Simulation summary

- LaB3O6 in C2/c: HSE06 hybrid DFT calculated band gap 7.34 eV
- tetragonal BeZnTe₂ in I4̄2d, tetragonal: HSE06+D3 calculated band gap 2.68 eV
- tetragonal CdCuAgSiTe₄ in I4̄, tetragonal: HSE06 hybrid DFT calculated band gap 1.43 eV
- orthorhombic zinc monoarsenide: G0W0 with spin-orbit coupling calculated band gap 0.88 eV [observed: band gap = 0.9 eV (diffuse reflectance)]
- HfO2 in P42/nmc: HSE06 hybrid DFT calculated band gap 6.37 eV [observed: HfO2 (phase not stated): band gap = 5.65 eV (300 K)]
- orthorhombic Sr2Ge in Pnma: HSE06 hybrid DFT calculated band gap 0.81 eV
- triclinic Fe₉O₁₀ in P1̄, triclinic: HSE06 hybrid DFT calculated band gap 1.79 eV
- cubic InAg₂Gd in Fm3̄m, cubic: r2SCAN meta-GGA calculated band gap 0.00 eV